Computed values

Q: What does rMS-RPBEl give for a neutral vacancy on the aluminum sublattice (site 2 of 3) in In2Al5Sb7 (space group Imm2, no. 44) (28-atom cell)?
A: The calculated widest gap near the Fermi level is 0.485 eV and the calculated gap between filled and empty levels is 0.000 eV.

Task: estimate the r²SCAN result for a neutral copper-on-ruthenium antisite in Ru2CuO6 (space group P42/mnm, no. 136) (36-atom cell, from the pure elements).
Answer: formation energy 2.76 eV

Q: What does DFT-LDA give for NaLiZnO2 (space group C2/m, no. 12) (remark: doubtful)?
A: The hole mass (harmonic mean over directions) is 0.924 m_e.

Q: What does GGA-PBEsol give for a neutral Ge-on-Au antisite (next to 6 Sb) in Au4GeSb3 (space group Pm-3m) (32-atom cell) (remark: doubtful)?
A: The density of states within about 0.4 eV of the Fermi level is 0.468 states/eV per atom.

Q: What does PET-OMat-S+D3(BJ) (machine-learned potential) give for TiSe5 (space group Cmcm, no. 63)?
A: The shear modulus (Hill average) is 17.85 GPa, the Young's modulus (Hill average) is 45.41 GPa and the Poisson's ratio (Hill average) is 0.272.

Task: estimate the r2SCAN+D3(BJ) result for a (10-11)-oriented MgHfO3 surface (space group R-3, no. 148) (17.5 Å film).
Answer: electron affinity 2.18 eV

Q: What does r2SCAN-L give for rock-salt YSb (space group Fm-3m, no. 225)?
A: The volume is 29.7 Å³/atom.
In experiments on it, the volume is 29.28 Å³/atom (diffraction).

Task: estimate the SevenNet-l3i5 (machine-learned potential) result for a (001)-oriented CeRuSn surface (space group C2/m, no. 12) (4.8 Å film).
Answer: surface energy 0.81 J/m2

Q: What does r²SCAN give for substitutional scandium on the calcium site in PbCl2-type CaF2 (1 in 8)?
A: The substitution energy is 2.27 eV.

Task: estimate the r²SCAN result for a two-dimensional structure of Li2PdBr6 (space group P-31m, no. 162) (1 layer).
Answer: calculated smallest direct gap 1.686 eV

Q: What does r2SCAN+rVV10 give for substitutional iron on the nickel site (next to 9 Ni and 3 Pt) in Pt3Ni5 (space group C2/m, no. 12) (1 in 15)?
A: The density of states within about 0.4 eV of the Fermi level is 0.899 states/eV per atom, the spin polarisation near the Fermi level is -55.85 %, the net spin moment of the cell is 17.28 μB and the largest spin moment on one atom is 3.289 μB.

Task: estimate the GGA-PBEsol result for Au substituting for Ag (site 2 of 3) in PtAg5 (space group P-6m2) (1 in 20).
Answer: substitution energy -0.16 eV